DFT results

Re1 Ta1 in Cmmm, #65, uniaxial [010] strain of +0.5%
functional: r²SCAN
N(E) within ~0.2 eV of E_F: 0.456 states/eV per atom
average band velocity magnitude at E_F: 7.445 10⁵ m/s

beta-Ga2O3 in C2/m, -1.5% biaxial strain in the (010) plane
functional: MACE-MPA-0 (machine-learned potential)
volume: 10.7 Å3/atom
expt.: unstrained Ga2O3 (C2/m): volume = 10.44 Å³/atom (273 K, diffraction)

FePtPdNi in Pmmm, +1.2% biaxial strain in the (010) plane
functional: GGA-PBE
N(E) within ~0.2 eV of E_F: 0.878 states/eV per atom
spin polarisation near the Fermi level: -55.84 %
largest on-site spin moment: 3.194 μ_B
strain energy: 2.747 meV/atom
average in-plane stress (σ_xx + σ_yy)/2 (tensile > 0): 2.703 GPa

NaBiHf2O6 in P4/mmm, at 10 GPa
functional: GGA-PBEsol
computed VBM–CBM gap: 2.10 eV

TiNi2AuZn2 in P4mm, -2.4% biaxial strain in the (100) plane, other dimensions held
functional: optB86b-vdW
N(E) within ~0.2 eV of E_F: 0.709 states/eV per atom

Na1 O3 P1 in R-3c, #167, ε_biax = -1.5% in the (0001) plane
functional: r²SCAN
lattice strain Δd/d_0 of the (0001) planes: 1.251 %

Ir in Fd-3m
functional: PBE+SOC
remark: doubtful: it includes the strain energy of another functional's geometry
energy relative to the face-centred cubic (fcc) structure: 722.2 meV/atom

Ba2Ge in Pnma
functional: GGA-PBE
lattice constant a: 8.572 angstrom
lattice parameter b: 5.463 angstrom
c lattice constant: 10.21 angstrom
density: 4.822 g/cm3
average nearest-neighbor distance: 3.364 angstrom
shortest Ba–X distance (X in the first shell): 3.348 angstrom
expt.: a = 8.38, b = 5.48, c = 10.04 Å (diffraction, on the paper's own axes)

Cd1 Mg1 P4 Sn2 in I-4, #82, ε_biax = +2% in the (001) plane
functional: PET-OMat-S (machine-learned potential)
strain energy: 4.582 meV/atom
average in-plane stress (σ_xx + σ_yy)/2 (tensile > 0): 1.383 GPa

Al3 Ga2 N6 Sc1 in P3m1, #156
functional: GGA-PBE
volume: 11.7 Å3/atom

4H-SiC, ε_biax = -2.4% in the (0001) plane
functional: GGA-PBEsol
harmonic mean of the directional hole effective masses: 0.740 m₀
strain energy: 22.42 meV/atom
average in-plane stress (σ_xx + σ_yy)/2 (tensile > 0): -15.40 GPa
expt.: unstrained SiC (4H, P63mc): hole mass = 1 m_e (300 K)

SiO2 in P212121, +1.5% biaxial strain in the (100) plane
functional: non-SCC DFTB (tight binding)
volume: 14.0 Å3/atom
expt.: unstrained SiO2 (P212121): volume = 15.57 Å³/atom (diffraction)

Mo1 S8 W3 in Imm2, #44, ε_biax = -0.8% in the (010) plane
functional: PBE+D3(BJ)
remark: doubtful
electron effective mass: 0.51 m₀

tetragonal GeS2 in I-42d, #122
functional: GW (G0W0 from PBE)
computed VBM–CBM gap: 3.49 eV
expt.: GeS2 (amorphous, glass): optical gap = 3.2 eV (approximate)

Ga1 In1 S1 Se1 in P-6m2, #187
functional: PBE+D3(BJ)
C13: 11.74 GPa
C33: 34.96 GPa
C44: 11.16 GPa
Hill-averaged Poisson ratio: 0.246

Cd1 Cl1 Hg1 Sb1 in P3m1, #156, under 0.5 GPa pressure
functional: MS2
N(E) within ~0.2 eV of E_F: 0.224 states/eV per atom

Co2 Mg1 O4 in Pmmn, #59, ε_biax = -2.4% in the (100) plane
functional: r²SCAN
longest Mg bond length in the first coordination shell: 2.148 angstrom
lattice strain Δd/d_0 of the (100) planes: 1.267 %

C1 Ge1 Si14 in P3m1, #156, uniaxially strained by +1.6% along [11-20], zero transverse strain
functional: r²SCAN
N(E) within ~0.4 eV of E_F: 0.057 states/eV per atom

Ge1 O8 Si2 Sn1 in Pmmm, #47
functional: HSE06
computed minimum vertical band gap: 3.676 eV

C2 Ti1 V1 in R-3m, #166
functional: LDA (VWN)
N(E) within ~0.4 eV of E_F: 0.417 states/eV per atom

Fe1 Ni1 in Pmmn, #59
functional: GGA-PBEsol
lattice constant a: 2.505 angstrom
lattice parameter b: 3.402 angstrom
c lattice constant: 5.073 angstrom
density: 8.800 g/cm3
average nearest-neighbor distance: 2.434 angstrom
shortest Fe–X distance (X in the first shell): 2.434 angstrom
expt.: Fe1 Ni1 (tetrataenite, P4/mmm): density = 8.28 g/cm³

Co1 Ru1 in Pm-3m, #221
functional: r²SCAN
remark: doubtful: it includes the strain energy of another functional's geometry
energy relative to the Cmmm phase: -36.02 meV/atom

Al4 As1 P2 Sb1 in Cm, #8
functional: GGA-PBEsol
remark: doubtful
ε(0): 11.7

TaNb5P6 in P-6
functional: SCAN
remark: doubtful
N(E) within ~0.4 eV of E_F: 0.377 states/eV per atom

Cd1 Se5 Zn4 in I-4m2, #119, uniaxial [001] strain of -1%
functional: GGA-PBE
computed minimum vertical band gap: 0.951 eV
expt.: Cd0.2Zn0.8Se (alloy, zincblende, F-43m): band gap = 2.37 eV (film, 300 K, spectroscopic ellipsometry)

As1 Ga1 In1 N1 in P3m1, #156, uniaxial [0001] strain of -1.2%
functional: GGA-PBEsol
mean ε_trans: 0.301 %

Hg1 Mg3 Se2 Te2 in Pmmm, #47
functional: PET-OMat-S (machine-learned potential)
volume: 25.0 Å3/atom

Co1 Cu2 Ni2 in R-3m, #166
functional: PET-OMat-S (machine-learned potential)
remark: without LO-TO splitting
maximum zone-center phonon frequency (no LO-TO splitting): 283 1/cm

Hf1 N2 V1 in P-6m2, #187
functional: GGA-PBE
volume: 10.1 Å3/atom

K2 Nb1 O6 Ta1 in R3m, #160
functional: GGA-PBE
volume: 13.2 Å3/atom

monoclinic HfO2 in P21/c, #14
functional: revPBE
remark: doubtful: it includes the strain energy of another functional's geometry
E_f: -3.37 eV/atom
expt.: formation enthalpy = -1145 kJ/mol (298 K, Barin thermochemical tables)

K1 Nb1 O3 in Amm2, #38, ε_biax = +2% in the (100) plane
functional: HSE06@PBE
computed minimum vertical band gap: 5.028 eV